Calculated properties

r²SCAN predicts that a double perovskite Ca2ScSbO6(010) slab (8.5 Å thick film) has an electron affinity of 3.59 eV.
HSE06 gives a La3B2N4(100) slab in Immm (3.6 Å thick film) a computed band gap of 0.00 eV.
MACE-MPA-0 (machine-learned potential) predicts that Ta4WMo5 in P4/mmm has a lowest optical phonon at the zone centre (negative if imaginary) of 46.05 cm⁻¹.
PBEsol predicts that a (110) film of InGaBi2 (about 13 Å thick (on the ordered crystal's own axes), with Sb for the outermost Bi) has a mean distance to the nearest neighbour of 2.835 Å, a height between the outermost atoms of 10.62 Å and a distance from a replaced site to the nearest atom of the rest of the film of 2.714 Å.
PBEsol gives manganese disilicide (MnSi2) in I4/mmm a bulk modulus of 203 GPa.
HSE06 predicts that an antimony atom occupying a zinc lattice site in Ti2ZnN in P6_3/mmc (sublattice concentration 1/8) has a density of states within about 0.4 eV of the Fermi level of 0.330 states/eV per atom.
MACE-MPA-0 (machine-learned potential) predicts that LaAg2Sn in P6_3/mmc has a lowest optical phonon at the zone centre (negative if imaginary) of 58.24 cm⁻¹.
PET-OMat-S (machine-learned potential) gives the (100) surface of LaFeSi3 in I4mm (6.2 Å film) a surface energy of 1.22 J/m2.
r²SCAN predicts that ScPdCu3Ni in R3m has a density of 8.381 g/cm³, a mean distance to the nearest neighbour of 2.539 Å, a lattice constant a of 4.813 Å, a lattice constant c of 11.87 Å, a mean distance from Ni to its 6 nearest neighbours of 2.418 Å and a mean distance from Cu to its 6 nearest neighbours of 2.410 Å.
LDA gives α-PbO2-type SnO2 in Pbcn a computed widest gap near the Fermi level of 1.063 eV and a computed gap between filled and empty levels of 1.063 eV. In experiments on SnO2 (Pbcn), the band gap is 3.74 eV (film, optical transmission).
PBEsol predicts that a WMn2Si(110) slab in Fm-3m (4.1 Å thick film) has a surface energy of 2.83 J/m2.
HSE06 gives a lead atom occupying a gallium lattice site in Ga6Ge5 in R-3c (sublattice concentration 1/36) (remark: doubtful: it includes the strain energy of another functional's geometry) a substitution energy of 1.29 eV.
LDA gives an isolated sheet of Nb2WS4Se2 a density of states within about 0.4 eV of the Fermi level of 0.629 states/eV per atom.
N12 gives TiAu4Zn3 in P4/mmm a density of states within about 0.4 eV of the Fermi level of 0.531 states/eV per atom.
PBEsol predicts that a V5Se4(110) slab in I4/m (6.5 Å thick film) has a surface energy of 0.76 J/m2.
r²SCAN predicts that Zr3In2Ga in P4/mmm has a volume of 20.8 Å³/atom.